DFT results

wurtzite InSb, Cl atom occupying a Sb lattice site, substitution level 1/24 by PBEsol => a-axis lattice constant 4.608 angstrom, cell parameter along the c axis 7.556 angstrom, average distance from the dopant site to its 4 nearest neighbors 2.872 angstrom, ΔV_atom/V_atom 0.258 %
Hf2Al2Si2C5 (R3m), Pb substituting for Al (3-fold site), 1 in 8 by r2SCAN => a-axis lattice constant 3.230 angstrom, cell parameter along the c axis 44.56 angstrom, average distance from the dopant site to its 3 nearest neighbors 2.111 angstrom, ΔV_atom/V_atom 8.108 %
AuCu2SbS4 (I-42m), Mg atom occupying an Au lattice site, substitution level 1/4 by r2SCAN => a-axis lattice constant 5.534 angstrom, cell parameter along the c axis 10.87 angstrom, average distance from the dopant site to its 4 nearest neighbors 2.458 angstrom, ΔV_atom/V_atom 0.834 %
Zr3AlC2 MAX phase (P63/mmc), Sn atom occupying a Zr lattice site (6-fold site), substitution level 1/18 by r2SCAN => a-axis lattice constant 3.338 angstrom, cell parameter along the c axis 19.90 angstrom, average distance from the dopant site to its 6 nearest neighbors 2.411 angstrom, ΔV_atom/V_atom -0.029 %
K3CuC4N4 (R3c), Si atom occupying a C lattice site (2-fold site), substitution level 1/8 by r2SCAN => a-axis lattice constant 9.788 angstrom, cell parameter along the c axis 17.06 angstrom, mean dopant–nearest-neighbour distance 1.577 angstrom, ΔV_atom/V_atom 3.088 %
Pd2Si (P4/nmm) by r2SCAN => a-axis lattice constant 3.759 angstrom, cell parameter along the c axis 6.218 angstrom
ordered In0.5Ga0.5P (Cm) by r2SCAN => a-axis lattice constant 13.28 angstrom, cell length b 4.003 angstrom, cell parameter along the c axis 6.974 angstrom, conventional unit cell angle β 99.82 °
IrRhCoCu (P3m1) by PBEsol => a-axis lattice constant 2.642 angstrom, cell parameter along the c axis 8.372 angstrom, ρ 13.70 g cm⁻³, mean NN distance 2.561 angstrom, shortest interatomic contact 2.534 angstrom
alpha-Li2IrO3, Bi atom occupying an Ir lattice site, substitution level 1/6 by r2SCAN => a-axis lattice constant 5.341 angstrom, cell length b 8.720 angstrom, cell parameter along the c axis 5.197 angstrom, average distance from the dopant site to its 6 nearest neighbors 2.157 angstrom, ΔV_atom/V_atom 5.341 %
Fe4Co (P-3m1), Ni atom occupying a Fe lattice site (site 3 of 4), 12.5% Ni doping by r2SCAN => a-axis lattice constant 2.510 angstrom, cell parameter along the c axis 21.43 angstrom, ΔV_atom/V_atom 18.43 %
VW4CrN6 (P3m1), Ni atom occupying a Cr lattice site, substitution level 1/4 by PBEsol (remark: doubtful) => a-axis lattice constant 2.815 angstrom, cell parameter along the c axis 16.68 angstrom, ΔV_atom/V_atom 0.899 %
CsNbCl6 (R-3m), Ta atom occupying a Nb lattice site, substitution level 1/4 by r2SCAN => a-axis lattice constant 6.924 angstrom, cell parameter along the c axis 18.88 angstrom, average distance from the dopant site to its 6 nearest neighbors 2.359 angstrom, ΔV_atom/V_atom 0.096 %
ordered PbS0.625Se0.375 (Pm) by r2SCAN => a-axis lattice constant 7.408 angstrom, cell length b 4.278 angstrom, cell parameter along the c axis 14.19 angstrom
PdSe2 (Pa-3), Bi substituting for Pd, 1 in 8 by r2SCAN => a-axis lattice constant 6.348 angstrom, average distance from the dopant site to its 6 nearest neighbors 2.936 angstrom, ΔV_atom/V_atom 5.458 %
ZrWTi3C5 (R3m) by r2SCAN => a-axis lattice constant 3.116 angstrom, cell parameter along the c axis 38.28 angstrom
LiScPdSn (F-43m), Pb substituting for Sn, 1 in 8 by r2SCAN => a-axis lattice constant 6.506 angstrom, average distance from the dopant site to its 8 nearest neighbors 2.852 angstrom, ΔV_atom/V_atom 0.559 %
Hf3TaRu4 (P4/mmm), Mn atom occupying a Hf lattice site (site 2 of 2), substitution level 1/12 by r2SCAN => a-axis lattice constant 3.198 angstrom, cell parameter along the c axis 12.82 angstrom, average distance from the dopant site to its 8 nearest neighbors 2.793 angstrom, ΔV_atom/V_atom -0.947 %
Hf2WCr3 (R-3m) by r2SCAN => a-axis lattice constant 5.067 angstrom, cell parameter along the c axis 12.58 angstrom
In3Ga3P2As4 (P3m1) by r2SCAN => a-axis lattice constant 4.103 angstrom, cell parameter along the c axis 20.33 angstrom
Zr2PtPdCu2In2 (P-4m2) by r2SCAN => a-axis lattice constant 4.595 angstrom, cell parameter along the c axis 6.510 angstrom
GaAl3PAs3 (Amm2), In atom occupying an Al lattice site (next to 4 As), substitution level 1/18 by r2SCAN => a-axis lattice constant 3.988 angstrom, cell length b 7.979 angstrom, cell parameter along the c axis 11.28 angstrom, average distance from the dopant site to its 4 nearest neighbors 2.585 angstrom, ΔV_atom/V_atom 0.908 %
MgPb3S2Se2 (R3m), Ge atom occupying a Pb lattice site (next to 6 S), substitution level 1/12 by r2SCAN => a-axis lattice constant 4.136 angstrom, cell parameter along the c axis 41.60 angstrom, average distance from the dopant site to its 6 nearest neighbors 2.937 angstrom, ΔV_atom/V_atom -0.374 %
CdHg2Zn2S5 (R3m) by HSE06 => a-axis lattice constant 4.029 angstrom, cell parameter along the c axis 49.94 angstrom, ρ 5.710 g cm⁻³, mean NN distance 2.443 angstrom, shortest interatomic contact 2.340 angstrom
Mn3Ge (I4/mmm) by PBEsol => a-axis lattice constant 3.673 angstrom, cell parameter along the c axis 6.980 angstrom [experiment: a = 3.816, c = 7.261 Å (tetragonal D0_22 Heusler)]